Calculated properties

rutile molybdenum dioxide (001), 5.4 Å thick film
functional: WC
E_surf: 1.5 J m⁻²

Al₂InP₂As (space group Imm2)
functional: DFT-PBEsol
remark: doubtful
low-frequency dielectric constant: 12

InGaP2 (space group Cm)
functional: revPBE+D3(BJ)
cell volume per atom: 23 Å3/atom

chromium disilicide (CrSi₂) (space group I4/mmm), (110) facet, 4.3 Å thick film
functional: DFT-PBE
remark: doubtful
density of states within about 0.2 eV of the Fermi energy: 0.933 states/eV per atom

rock-salt CaSe (space group Fm-3m)
functional: DFT (LDA)
B0: 57 GPa
measured: bulk modulus = 51 GPa

ZnBe₃S₂Te₂ (112̄0) (space group R3m), 7.7 Å thick film
functional: DFT-HSE06
calculated smallest valence-to-conduction band gap at the same k-point: 3.445 eV

ordered Ta₀.₅Nb₁.₅O₅ (space group Pm)
functional: DFT-PBEsol
density: 5.302 g/cm3
⟨dNN⟩: 1.868 Å
lattice constant a: 3.928 Å
lattice constant b: 3.825 Å
cell length c: 12.92 Å
∠(a, c) of the conventional cell: 90.02 °

Na2CuTiS4 (space group P-6m2), V substituting for Ti, 1 in 4
functional: DFT-PBEsol
lattice constant a: 3.965 Å
cell length c: 11.83 Å
⟨dNN⟩ (dopant site, 5-fold coordination): 2.224 Å
ΔV_atom/V_atom: -1.014 %

ε-titanium hydride (101), 5.1 Å thick film
functional: DFT-r2SCAN
calculated bandgap energy: 0.0 eV
measured: bulk TiH2 (Fm-3m): band gap = 0 eV (metallic, no gap)

BN (space group P-6m2), C substituting for N (site 1 of 2), 7.14% C
functional: r²SCAN+rVV10
lattice constant a: 2.516 Å
cell length c: 6.440 Å
⟨dNN⟩ (dopant site, 3-fold coordination): 1.511 Å
ΔV_atom/V_atom: 0.997 %

SnZrSe₄ (space group P3̄m1), neutral selenium vacancy (VSe) (next to 3 Sn), 24-atom supercell, elemental reference states
functional: PET-MAD-S 1.6+D3(BJ) (machine-learned potential)
formation enthalpy: 1.7 eV

ilmenite-type lithium metaarsenate, bismuth substituting for arsenic (BiAs), 1/8 substitution
functional: DFT (LDA)
calculated width of the largest electronic gap close to EF: 2.696 eV
calculated ε(lowest unoccupied) − ε(highest occupied): 2.696 eV

Sn3GeS2Se6, sheet
functional: DFT-HSE06
remark: doubtful
valence band maximum below the vacuum level: 6.4 eV

ordered Hf₀.₅Zr₀.₅W₀.₅Mo₁.₅ (space group R3m), neutral molybdenum vacancy (VMo), 24-atom supercell, elemental reference states
functional: PET-OMAD-S (machine-learned potential)
formation enthalpy: 3.0 eV

Bi4P4Te3S3 (space group P2/m)
functional: DFT-r2SCAN
density of states within about 0.4 eV of the Fermi energy: 0.372 states/eV per atom

zinc-blende SnC (space group F-43m)
functional: DFT (LDA)
remark: doubtful: it includes the strain energy of another functional's geometry
ΔEf: 0.8 eV/atom

indium antimonide (InSb), film, in (100) orientation,, approximately 12 Å thick, with As on the outermost Sb sites
functional: rVV10
⟨dNN⟩: 2.991 Å
geometric thickness (center to center of the outermost atoms): 9.606 Å
nearest-neighbour distance from a substitution site to the rest of the slab: 2.964 Å

fluorite-type cobalt disilicide (space group Fm3̄m)
functional: DFT (LDA)
lattice constant a: 5.274 Å
measured: a = 5.35 Å (C1)

BaCaGa4P4 (space group P-3m1), (11-20) surface, 7.9 Å film
functional: DFT-r2SCAN
calculated bandgap energy: 0.3 eV

FeB-type hafnium monosilicide (100), 10.2 Å thick film
functional: DFT-PBEsol
E_vac − EF: 2.9 eV

ordered PbSi₀.₅Ge₀.₅O₄ (space group Pm)
functional: MACE-MPA-0 (machine-learned potential)
aggregate shear-wave velocity VS: 3.130 km s⁻¹
elastic-constant Debye temperature TD: 458.4 K

mercury sulfide (HgS) (space group P6₃mc), bismuth substituting for sulfur (BiS) (site 1 of 2), (0001)-oriented, in-plane biaxial strain of +0.75%, 1 of 16 sites doped
functional: DFT-PBEsol
remark: doubtful: the moment doesn't fit the electron count, so bands are partly filled on this k-mesh
total spin magnetic moment of the cell: 0.669 μB
maximum local spin moment: 0.155 μB

Ga₄In₂P₃Sb₃ (space group Pmm2), neutral interstitial oxygen (Oᵢ), 24-atom supercell, elemental reference states
functional: PBE+D4
remark: doubtful: it includes the strain energy of another functional's geometry
formation enthalpy: -1.6 eV

InSc₅N₆ (space group C2/m)
functional: DFT-r2SCAN
shortest nearest-neighbor distance: 2.204 Å

Sc3C2F (space group P-3m1), neutral F vacancy, 24-atom cell, from the pure elements
functional: DFT-PBEsol
formation enthalpy: 5.8 eV

Al₅Ni₂PtRu₂ (110) (space group P4/mmm), 8.5 Å thick film
functional: DFT-PBEsol
density of states within about 0.2 eV of the Fermi energy: 0.535 states/eV per atom

2H-WSSe, 2D sheet, 1 monolayer
functional: rSCAN
remark: doubtful
valence band maximum below the vacuum level: 5.3 eV

Ta3Nb3C4N2 (space group Pm)
functional: DFT-PBE
cell volume per atom: 12 Å3/atom

Al₄Ga₂P₂SbAs₃ (space group P1)
functional: MACE-MPA-0+D3(BJ) (machine-learned potential)
ΔEf: -0.4 eV/atom

NiCoFe₂B₂ (space group Cm)
functional: DFT-PBEsol
average distance from Fe to its 15 nearest neighbors: 2.452 Å
average distance from Co to its 15 nearest neighbors: 2.451 Å

cubic lanthanum titanium trioxide
functional: DFT-PBE
density of states within about 0.4 eV of the Fermi energy: 0.451 states/eV per atom

MnP-type nickel monosilicide (001) (space group Pnma), 5.6 Å thick film
functional: PET-OMat-S (machine-learned potential)
E_surf: 1.8 J m⁻²